First-principles data

At the PBE+D3(BJ) level, a (110)-oriented surface of rutile SnO2 (space group P42/mnm) (10.2 Å film) shows an ionization potential of 7.11 eV. Measurements on SnO2 (rutile, P42/mnm) find an ionisation energy of 8.5 eV.

According to DFT-PBE, a (010)-oriented surface of CoPtNi (space group Imm2) (8.9 Å film) (remark: doubtful: it includes the strain energy of another functional's geometry) has a surface energy of 2.18 J/m².

At the MACE-MPA-0 (machine-learned potential) level, a (110)-oriented surface of V2MnCo (space group P4/mmm) (8.1 Å film) shows a surface energy of 2.28 J/m².

At the MACE-MPA-0 (machine-learned potential) level, Fe3CoB2 (space group Fmm2) shows a bulk modulus of 233 GPa.

According to DFT-PBE, the Hf_{Zr} defect (next to 6 C) in Zr2CN (space group P4/mmm) (8.33% Hf) has a density of states within about 0.4 eV of the Fermi level of 0.252 states/eV per atom.

At the MACE-MPA-0+D3(BJ) (machine-learned potential) level, Cs2Pb2Br5Cl (space group I4/mmm) shows a shear modulus (Hill average) of 8.89 GPa, a Young's modulus (Hill average) of 23.51 GPa, a highest zone-centre vibration of the computed cell of 205.8 cm⁻¹, a Poisson's ratio (Hill average) of 0.322, a longitudinal speed of sound in a polycrystal of 2.740 km/s and a transverse speed of sound in a polycrystal of 1.404 km/s.

At the DFT-PBEsol level, the (11-20) surface of Ga3AsSb2 (space group P3m1) (6.4 Å film) shows an electron affinity of 4.47 eV.

At the PBE+D3 level, a sheet of Sb4Se3Te3 (space group C2/m) (1 layer) shows a mean electron effective mass of 0.11 electron masses.

At the DFT-PBE level, the W_{Mo} defect in TiMoAg2Al4 (space group P4/mmm) (1 in 4) shows a density of states within about 0.4 eV of the Fermi level of 0.611 states/eV per atom, a spin polarisation near the Fermi level of 16.96 %, a net spin moment of the cell of 7.86 μB and a largest spin moment on one atom of 1.094 μB.

According to DFT-PBE, HfZrCN (space group P4/mmm) has an elastic constant C13 of 107.2 GPa, an elastic constant C33 of 527.9 GPa and an elastic constant C44 of 169.0 GPa.

According to DFT (r2SCAN), a (100)-oriented surface of SnSb (space group I-4m2) (8.9 Å film) (remark: doubtful: it includes the strain energy of another functional's geometry) has a surface energy of 0.33 J/m².

According to MACE-MPA-0 (machine-learned potential), a neutral In vacancy (site 2 of 2) in ScInN2 (space group P2/m) (24-atom cell, from the pure elements) has a formation energy of 2.37 eV.

According to PET-MAD-S 1.6 (machine-learned potential), a neutral Se vacancy (site 3 of 3) in W2Se3Te (space group P3m1) (24-atom cell, from the pure elements) (remark: doubtful: it includes the strain energy of another functional's geometry) has a formation energy of 3.27 eV.

According to DFT-PBEsol, a (001)-oriented surface of rutile ZnF2 (space group P42/mnm) (6.3 Å film) has an ionization potential of 8.05 eV.

At the PET-OMat-S (machine-learned potential) level, the Vac_{Zn} (q = 0) defect (site 2 of 5) in Zn5S3SeTe (space group Imm2) (30-atom cell, from the pure elements) shows a formation energy of 1.90 eV.

According to PBE+D4, a (001)-oriented surface of ordered In0.5Ga0.5Bi (space group P-4m2) (14.2 Å film) (remark: doubtful: the k-mesh, or the interpolation on it, may be too coarse) has a work function of 4.31 eV.

According to DFT-PBE, a (110)-oriented surface of body-centered cubic Au (6.9 Å film) (remark: doubtful: it includes the strain energy of another functional's geometry) has a surface energy of 0.70 J/m². In experiments on Au (Fm-3m), the mean surface energy is 1.4 J/m² (solid-vapor).

According to MACE-MPA-0+D3(BJ) (machine-learned potential), the I_{Pt} (q = 0) defect in Rb2PtI6 (space group Fm-3m) (36-atom cell, from the pure elements) has a formation energy of 1.61 eV.

According to PBE+D3(BJ), a nanosheet of WSSe (space group R3m) (3 layers) has a cleavage energy of 0.66 J/m².

At the rev-vdW-DF2 level, a (001)-oriented surface of rock-salt TiN (19.1 Å film) shows a work function of 3.22 eV. When TiN (Fm-3m) is measured, the work function is 3.75 eV.

At the PBE+D3(BJ) level, the B_{P} (q = 0) defect in AlBNP (space group P-6m2) (48-atom cell) shows a mean outward shift of the defect site's first shell of neighbours of -0.131 Å and a largest shift of a host atom of 0.131 Å.

At the DFT-PBEsol level, a (100)-oriented surface of ordered Sn0.5Si0.5O2 (space group P-421m) (6.7 Å film) shows a calculated band gap of 1.92 eV.

At the DFT (r2SCAN) level, the Ta_{i} (q = 0) defect in Li5TaO5 (space group C2/m) (33-atom cell) (remark: doubtful) shows a net spin moment of the cell of 1 μB.

According to revPBE, NbTi3Si4 (space group Pmmm) has a density of states within about 0.4 eV of the Fermi level of 0.612 states/eV per atom.